First-principles data

Crystal	Space group	Case	observed	Theory	Calculated lowest direct bandgap [eV]
wurtz-kesterite CZSiS	-	+0.75% biaxial strain in the (001) plane	unstrained Cu2ZnSiS4 (wurtz-stannite, Pmn21): smallest direct gap = 3.48 eV (single crystal, E parallel to c, extrapolated to 0 K, piezoreflectance)	r²SCAN+D4	2.151
As1 P11 Sr4	P1, #1	on the lattice of Ba4AsP11	-	DSH	2.287
Ge5 Si1	P3m1, #156	+1.6% uniaxial strain along [0001]	-	HSE06	1.089
Ag2 B1 In1 S4	I-4, #82	+2% biaxial strain in the (001) plane	-	HSE06	2.360
Mg3N2 (trimagnesium dinitride)	R-3c, #167	-	Mg3N2 (Ia-3): band gap = 2.8 eV	PBEsol	1.238
Cl4 K2 Yb1	I4/mmm, #139	-	-	PBEsol	0.296
Ca1 O8 Zn7	P3m1, #156	-	-	PBEsol	1.042
As2 Ga4 P1 Sb1	I-4, #82	-	-	r²SCANh	1.292